Computed values

1. Zr3HfO8 in Pmm2, No. 25, +1% isotropic strain within the (010) plane: PBE average volume per atom 11.6 A^3/atom
2. Ba2CaWS6 in I4/m: PBEsol average volume per atom 24.2 A^3/atom
3. ZnGa2 in Fm-3m: r2SCAN average volume per atom 18.0 A^3/atom
4. PbO in Pmn21, No. 31, +0.75% isotropic strain within the (010) plane: r²SCAN+rVV10 average volume per atom 18.9 A^3/atom; vs measured: unstrained PbO (P4/nmm): volume 19.63 Å³/atom (78 K, diffraction)
5. wurtzite AlSb: MS2 average volume per atom 29.3 A^3/atom; vs measured: AlSb (F-43m): volume 28.86 Å³/atom (diffraction)
6. SnC8Si in P1, No. 1, P1 ordering, 80% unlike pairs: PET-OMat-S (machine-learned potential) average volume per atom 8.3 A^3/atom
7. NbTaSc2O8 in P2, No. 3: optB88-vdW average volume per atom 11.8 A^3/atom
8. ScGa5N6 in Cm: GFN1-xTB (tight binding) average volume per atom 12.3 A^3/atom
9. Ga2PAs in Cm, No. 8, +1.6% uniaxial strain parallel to [001]: MACE-MPA-0 (machine-learned potential) average volume per atom 22.4 A^3/atom
10. MgSnSe2 in P4/mmm: MACE-MPA-0 (machine-learned potential) average volume per atom 24.7 A^3/atom
11. Ga4NiPdLa2 in Amm2, No. 38, +1% uniaxial strain parallel to [010]: PBEsol average volume per atom 20.0 A^3/atom
12. TaWO5 in Pmma: PBE average volume per atom 12.7 A^3/atom